Simulation summary

As measured, Ce1 Si1 (Pnma) has a volume of 24.42 Å³/atom (diffraction). When Ce1 Si1 [Pnma] is calculated with PBE, the V/N is 23.3 A^3/atom.
In experiments on Pb7O4(BO3)Br3 (C2/c), the volume is 21.17 Å³/atom (293 K, diffraction). When Pb7O4(BO3)Br3 [C2/c] is calculated with PBEsol, the V/N is 21.1 A^3/atom.
Experiment gives K2 O2 (Cmce) a volume of 19.10 Å³/atom (diffraction). When K2 O2 [Cmce] is calculated with PBEsol, the V/N is 18.5 A^3/atom.
When Ge3 Mo5 [P6₃/mcm] is calculated with r2SCAN, the V/N is 15.2 A^3/atom.
We ran LAK on layered LiVO₂ and found that its V/N is 9.1 A^3/atom.
Experimentally, Dy2S3 (Pnma) has a volume of 21.40 Å³/atom (diffraction). We ran vdW-DF3-opt2 on Dy2S3 [Pnma] and found that its V/N is 21.0 A^3/atom.
In the lab, Ag1 O3 Ta1 (R3c) shows a volume of 12.10 Å³/atom (diffraction). We ran revPBE+D3 on Ag1 O3 Ta1 [R3c] and found that its V/N is 12.2 A^3/atom.
As measured, Cu3 K1 S2 (C2/m) has a volume of 18.23 Å³/atom (diffraction). When Cu3 K1 S2 [C2/m] is calculated with PBE, the V/N is 18.3 A^3/atom.
Experiment gives ZrNiSn (F-43m) a volume of 18.91 Å³/atom (diffraction). We ran r²SCAN+D3 on half-Heusler ZrNiSn and found that its V/N is 18.8 A^3/atom.
In the lab, Ca2Ge (P63mc) shows a volume of 31.39 Å³/atom (diffraction). When orthorhombic Ca₂Ge is calculated with r2SCAN, the V/N is 27.8 A^3/atom.
When 1T-CrTe₂ is calculated with vdW-DF2, the V/N is 29.9 A^3/atom.
Measurements on AgInTe2 (I-42d) find a volume of 33.02 Å³/atom (diffraction). When chalcopyrite AgInTe₂ is calculated with r2SCAN, the V/N is 34.1 A^3/atom.
In experiments on SrMoO4 (I41/a), the volume is 14.55 Å³/atom (diffraction). When scheelite-type SrMoO4 [I41/a] is calculated with LDA, the V/N is 13.7 A^3/atom.
Measurements on Cl4 Zr1 (P2/c) find a volume of 27.82 Å³/atom (diffraction). We ran r2SCAN on Cl4 Zr1 [P2/c] and found that its V/N is 29.4 A^3/atom.
Experiment gives Ba2 O11 Te2 V2 (P21/m) a volume of 16.18 Å³/atom (293 K, diffraction). When Ba2 O11 Te2 V2 [P2₁/m] is calculated with BEEF-vdW, the V/N is 17.4 A^3/atom.
We ran PBE on Ru2MnGe [Fm-3m] and found that its V/N is 13.5 A^3/atom.
In the lab, SeCl4 (C2/c) shows a volume of 27.18 Å³/atom (diffraction). When beta-SeCl₄ is calculated with RPBE (remark: it relaxed far from the starting structure), the V/N is 42.2 A^3/atom.
We ran r²SCAN+D4 on Co1 P2 [P2₁/c] and found that its V/N is 12.8 A^3/atom.
Measurements on LuMnO3 (P63cm) find a volume of 12.04 Å³/atom (diffraction). When LuMnO3 [P63cm] is calculated with rev-vdW-DF2, the V/N is 11.9 A^3/atom.
In experiments on CaMg(CO3)2 (R-3), the volume is 10.67 Å³/atom (297 K, diffraction). When dolomite CaMg(CO3)2 [R-3] is calculated with PBEsol, the V/N is 10.6 A^3/atom.
In experiments on Mn2Mo3O8 (P63mc), the volume is 11.50 Å³/atom (diffraction). When iseite (Mn₂Mo₃O₈) is calculated with SCAN, the V/N is 11.3 A^3/atom.
In the lab, CoSe2 (Pa-3) shows a volume of 16.76 Å³/atom (diffraction). When cubic CoSe2 [Pa-3] is calculated with BLYP, the V/N is 18.2 A^3/atom.
We ran r²SCAN+rVV10 on TiBr2 [P-3m1] and found that its V/N is 26.0 A^3/atom.
When MgS (Fm-3m) is measured, the volume is 17.61 Å³/atom (diffraction). When MgS [F-43m] is calculated with r²SCAN-L, the V/N is 22.2 A^3/atom.
In the lab, OsP2 (Pnnm) shows a volume of 14.64 Å³/atom (diffraction). When marcasite-type OsP₂ [Pnnm] is calculated with r2SCAN, the V/N is 14.8 A^3/atom.
In the lab, RuAs2 (Pnnm) shows a volume of 16.61 Å³/atom (diffraction). When marcasite-type RuAs₂ [Pnnm] is calculated with rVV10, the V/N is 17.8 A^3/atom.
Experiment gives O13 V6 (C2/m) a volume of 11.49 Å³/atom (diffraction). When O13 V6 [C2/m] is calculated with vdW-DF-cx, the V/N is 11.3 A^3/atom.
Measurements on O1 Pb1 (P4/nmm) find a volume of 19.83 Å³/atom (295 K, diffraction). We ran revPBE on O1 Pb1 [P4/nmm] (remark: it relaxed far from the starting structure) and found that its V/N is 36.4 A^3/atom.
In experiments on FeGe (P213), the volume is 12.89 Å³/atom (diffraction). When cubic FeGe is calculated with LAK, the V/N is 14.2 A^3/atom.
When D019 Mg₃Cd is calculated with SCAN, the V/N is 21.0 A^3/atom.
When Ag1 Ti2 [I4/mmm] is calculated with PET-OMat (a learned potential that was trained on PBE), at its own relaxed structure and not DFT's, the V/N is 17.3 A^3/atom.
As measured, Pb3O4 (P42/mbc) has a volume of 18.20 Å³/atom (293 K, diffraction). We ran PBE on tetragonal Pb₃O₄ and found that its V/N is 19.8 A^3/atom.